PW91 gives Na$_{2}$HF (space group P4/mmm) a shear modulus (Hill average) of 24.44 GPa, a Young's modulus (Hill average) of 59.27 GPa, an energy of mixing from NaF and NaH in the Fm-3m structure of 6.416 meV/atom, a Poisson's ratio (Hill average) of 0.213, a longitudinal speed of sound in a polycrystal of 5.698 km/s and a transverse speed of sound in a polycrystal of 3.442 km/s.

MACE-MPA-0+D3(BJ) (machine-learned potential) gives Sb4AsTe4Br (space group Cm) a shear modulus (Hill average) of 13.26 GPa, a Young's modulus (Hill average) of 35.09 GPa and a Poisson's ratio (Hill average) of 0.324.

PET-OMat-S (machine-learned potential) gives Ni6PGaSn (space group P-6) a shear modulus (Hill average) of 49.11 GPa, a Young's modulus (Hill average) of 133.4 GPa, a highest zone-centre vibration of the computed cell of 421.9 cm⁻¹ and an energy of mixing from Ni6PSn2 and Ni6PGa2 in the P-62m structure of 6.340 meV/atom.

PET-OMat-S (machine-learned potential) predicts that HfTi2NiSi4 (space group Pm) has a shear modulus (Hill average) of 47.76 GPa, a Young's modulus (Hill average) of 125.9 GPa, a highest zone-centre vibration of the computed cell of 455.4 cm⁻¹, an energy of mixing from Ti3NiSi4 and Hf3NiSi4 in the Pm structure of 30.25 meV/atom, a Poisson's ratio (Hill average) of 0.318 and a longitudinal speed of sound in a polycrystal of 5.453 km/s.

MACE-MPA-0 (machine-learned potential) gives Nb$_{3}$MoCo$_{8}$ (space group P-4m2) a shear modulus (Hill average) of 73.64 GPa, a Young's modulus (Hill average) of 199.3 GPa, a highest zone-centre vibration of the computed cell of 310.8 cm⁻¹ and an energy of mixing from NbCo2 and MoCo2 in the Fd-3m structure of -4.043 meV/atom.

SevenNet-l3i5 (machine-learned potential) predicts that Ni$_{7}$Ag (space group Fm-3m) has a shear modulus (Hill average) of 68.25 GPa, a Young's modulus (Hill average) of 184.0 GPa, an elastic constant C11 of 254.1 GPa, an elastic constant C12 of 176.1 GPa, an elastic constant C44 of 99.28 GPa and a Poisson's ratio (Hill average) of 0.348.

MACE-MPA-0 (machine-learned potential) gives FeRu (space group P4/mmm) a shear modulus (Hill average) of 85.56 GPa, a Young's modulus (Hill average) of 223.0 GPa, an elastic constant C11 of 316.9 GPa, an elastic constant C12 of 50.48 GPa, an elastic constant C13 of 189.8 GPa and an elastic constant C33 of 255.3 GPa.

Stillinger-Weber (force field) predicts that CdHg3Te4 (space group P-43m) has a shear modulus (Hill average) of 15.72 GPa, a Young's modulus (Hill average) of 41.97 GPa, an energy of mixing from HgTe and CdTe in the F-43m structure of 0.015 meV/atom, a Poisson's ratio (Hill average) of 0.335, a longitudinal speed of sound in a polycrystal of 2.901 km/s and a transverse speed of sound in a polycrystal of 1.445 km/s.

SevenNet-l3i5 (machine-learned potential) predicts that SiGeS$_{4}$O$_{12}$ (space group P-1) has a shear modulus (Hill average) of 27.17 GPa, a Young's modulus (Hill average) of 65.12 GPa, a highest zone-centre vibration of the computed cell of 946.5 cm⁻¹, an energy of mixing from GeS2O6 and SiS2O6 in the P21/c structure of 0.339 meV/atom, a Poisson's ratio (Hill average) of 0.198 and a longitudinal speed of sound in a polycrystal of 5.032 km/s.

PET-OMat-S+D3(BJ) (machine-learned potential) predicts that Cd2AsP3 (space group C2) has a shear modulus (Hill average) of 21.83 GPa, a Young's modulus (Hill average) of 56.36 GPa, a highest zone-centre vibration of the computed cell of 447.7 cm⁻¹, an energy of mixing from CdAs2 and CdP2 in the I4122 structure of 10.63 meV/atom, a Poisson's ratio (Hill average) of 0.291 and a longitudinal speed of sound in a polycrystal of 3.924 km/s.

PET-OMat-S (machine-learned potential) predicts that InAlAsSb (space group Pmm2) has a shear modulus (Hill average) of 26.39 GPa and a Young's modulus (Hill average) of 67.10 GPa.

PBEsol predicts that CuAu-ordered AlGaAs$_{2}$ has a shear modulus (Hill average) of 40.49 GPa, a Young's modulus (Hill average) of 102.2 GPa, an energy of mixing from AlAs and GaAs in the F-43m structure of 3.242 meV/atom, a Poisson's ratio (Hill average) of 0.263, a longitudinal speed of sound in a polycrystal of 5.316 km/s and a transverse speed of sound in a polycrystal of 3.016 km/s.

PET-OMAD-S+D3(BJ) (machine-learned potential) gives SnGe3S7Se (space group P3m1) a shear modulus (Hill average) of 27.01 GPa, a Young's modulus (Hill average) of 68.22 GPa, an elastic constant C11 of 147.0 GPa, an elastic constant C12 of 48.67 GPa, an elastic constant C13 of 21.37 GPa and an elastic constant C33 of 42.94 GPa.

Experimentally, CaSnO3 (Pnma) has a shear modulus of 88 GPa (powder, ultrasonic interferometry). r²SCAN+D3(BJ) gives cubic perovskite CaSnO$_{3}$ a shear modulus (Hill average) of 95.78 GPa, a Young's modulus (Hill average) of 243.7 GPa, an elastic constant C11 of 347.1 GPa, an elastic constant C12 of 93.73 GPa, an elastic constant C44 of 79.35 GPa and a Poisson's ratio (Hill average) of 0.272.

MACE-MPA-0 (machine-learned potential) predicts that Ge$_{2}$SnN$_{4}$ (space group Pm) has a shear modulus (Hill average) of 49.67 GPa, a Young's modulus (Hill average) of 133.3 GPa and a highest zone-centre vibration of the computed cell of 785.7 cm⁻¹.

rVV10 predicts that WMoO$_{6}$ (space group Pm) has a shear modulus (Hill average) of 48.60 GPa and a Young's modulus (Hill average) of 116.7 GPa.

PBE gives Ga$_{4}$AsP$_{3}$ (space group P-43m) a shear modulus (Hill average) of 48.43 GPa, a Young's modulus (Hill average) of 118.8 GPa, a highest zone-centre vibration of the computed cell of 338.0 cm⁻¹, an energy of mixing from GaAs and GaP in the F-43m structure of 7.357 meV/atom, a Poisson's ratio (Hill average) of 0.226 and a Vickers hardness (empirical estimate) of 7.313 GPa.

PET-OMat-S (machine-learned potential) predicts that Cs2IBr (space group P4/mmm) has a shear modulus (Hill average) of 4.26 GPa, a Young's modulus (Hill average) of 10.99 GPa, an energy of mixing from CsI and CsBr in the Fm-3m structure of 13.31 meV/atom, a Poisson's ratio (Hill average) of 0.291, a longitudinal speed of sound in a polycrystal of 2.031 km/s and a transverse speed of sound in a polycrystal of 1.102 km/s.

PET-OMAD-S (machine-learned potential) gives HgZnSe2 (space group P3m1) a shear modulus (Hill average) of 19.08 GPa, a Young's modulus (Hill average) of 51.30 GPa, an elastic constant C11 of 77.39 GPa, an elastic constant C12 of 43.48 GPa, an elastic constant C13 of 38.65 GPa and an elastic constant C33 of 100.9 GPa.

PBEsol predicts that SrCa$_{5}$SnGeO$_{2}$ (space group Amm2) (remark: doubtful) has a shear modulus (Hill average) of 48.36 GPa, a Young's modulus (Hill average) of 113.8 GPa, a Poisson's ratio (Hill average) of 0.177, a longitudinal speed of sound in a polycrystal of 5.631 km/s, a transverse speed of sound in a polycrystal of 3.527 km/s and an elastic Debye temperature of 413.7 K.

EAM (force field) predicts that Fe$_{2}$CoNi (space group Pmmm) has a shear modulus (Hill average) of 46.16 GPa and a Young's modulus (Hill average) of 124.8 GPa.

PBEsol predicts that Mg6TeSeO12 (space group R-3) has a shear modulus (Hill average) of 73.90 GPa, a Young's modulus (Hill average) of 186.8 GPa, an elastic constant C11 of 240.8 GPa, an elastic constant C12 of 87.41 GPa, an elastic constant C13 of 80.75 GPa and an elastic constant C33 of 212.1 GPa.

PET-OMat-S (machine-learned potential) gives Cd$_{2}$Zn$_{6}$S$_{6}$TeSe (space group Pm) a shear modulus (Hill average) of 24.65 GPa, a Young's modulus (Hill average) of 64.67 GPa, a highest zone-centre vibration of the computed cell of 318.3 cm⁻¹, an energy of mixing from CdZn3S3Se and CdZn3S3Te in the R3m structure of 1.216 meV/atom, a Poisson's ratio (Hill average) of 0.311 and a longitudinal speed of sound in a polycrystal of 4.452 km/s.

MACE-MPA-0 (machine-learned potential) gives Nb$_{2}$AlGa$_{5}$ (space group Cmmm) a shear modulus (Hill average) of 95.58 GPa, a Young's modulus (Hill average) of 235.4 GPa, a highest zone-centre vibration of the computed cell of 340.0 cm⁻¹, an energy of mixing from NbGa3 and NbAl3 in the I4/mmm structure of -1.236 meV/atom, a Poisson's ratio (Hill average) of 0.232 and a longitudinal speed of sound in a polycrystal of 6.066 km/s.

PBEsol gives Mg$_{2}$AsI (space group R3m) a shear modulus (Hill average) of 9.32 GPa, a Young's modulus (Hill average) of 24.81 GPa, an elastic constant C11 of 56.88 GPa, an elastic constant C12 of 31.64 GPa and an elastic constant C13 of 9.70 GPa.

PET-OMat-S (machine-learned potential) predicts that Cs$_{3}$K$_{9}$In$_{2}$As$_{6}$ (space group Pm) has a shear modulus (Hill average) of 5.30 GPa, a Young's modulus (Hill average) of 13.91 GPa, a highest zone-centre vibration of the computed cell of 201.2 cm⁻¹, an energy of mixing from Cs6InAs3 and K6InAs3 in the P21/m structure of 11.26 meV/atom, a Poisson's ratio (Hill average) of 0.312 and a longitudinal speed of sound in a polycrystal of 2.446 km/s.

PET-MAD-S 1.6 (machine-learned potential) predicts that ZrTaNb$_{2}$N$_{4}$ (space group P3m1) has a shear modulus (Hill average) of 179.9 GPa, a Young's modulus (Hill average) of 433.0 GPa, an elastic constant C11 of 487.4 GPa, an elastic constant C12 of 154.1 GPa, an elastic constant C13 of 90.43 GPa and an elastic constant C33 of 547.4 GPa.

PET-MAD-S 1.6 (machine-learned potential) predicts that InAlPSb (space group P3m1) has a shear modulus (Hill average) of 25.47 GPa, a Young's modulus (Hill average) of 66.49 GPa, an elastic constant C11 of 86.97 GPa, an elastic constant C12 of 39.95 GPa, an elastic constant C13 of 35.40 GPa and an elastic constant C33 of 120.9 GPa.

In the lab, SnTe (Fm-3m) shows a shear modulus of 20.8 GPa (isotropic average of measured elastic constants), a Young's modulus of 51.2 GPa (ultrasonic pulse echo), a C11 of 112.5 GPa (298 K), a C12 of 2.1 GPa (298 K) and a C44 of 9.69 GPa (298 K). PET-MAD-S 1.6 (machine-learned potential) gives cubic SnTe a shear modulus (Hill average) of 20.09 GPa, a Young's modulus (Hill average) of 51.22 GPa, an elastic constant C11 of 100.3 GPa, an elastic constant C12 of 6.71 GPa and an elastic constant C44 of 10.46 GPa.

PET-OMat-S (machine-learned potential) gives EuIn$_{2}$Bi$_{2}$ (space group P-3m1) a shear modulus (Hill average) of 5.76 GPa, a Young's modulus (Hill average) of 16.21 GPa, an elastic constant C11 of 48.41 GPa, an elastic constant C12 of 45.55 GPa, an elastic constant C13 of 14.18 GPa and an elastic constant C33 of 33.86 GPa.

rev-vdW-DF2 predicts that RbCdBr$_{3}$ (space group Pm-3m) has a shear modulus (Hill average) of 12.95 GPa, a Young's modulus (Hill average) of 33.68 GPa, an elastic constant C11 of 53.53 GPa, an elastic constant C12 of 15.51 GPa, an elastic constant C44 of 9.97 GPa and a Poisson's ratio (Hill average) of 0.301.

MACE-MPA-0 (machine-learned potential) gives NiCu$_{4}$ (space group C2/m) a shear modulus (Hill average) of 53.58 GPa and a Young's modulus (Hill average) of 142.6 GPa.